| Formula | Symmetry | Case | Theory | Volume [Å³/atom] | measured |
|---|---|---|---|---|---|
| Pt2Mo-type Ni2V | Immm, orthorhombic | -2% strain applied along the [100] axis | PBEsol | 11 | unstrained Ni2V (Immm): volume = 11.57 Å³/atom (diffraction) |
| GeSi2N4 | Pm | -2% biaxial strain in the (001) plane | GFN1-xTB (tight binding) | 12 | - |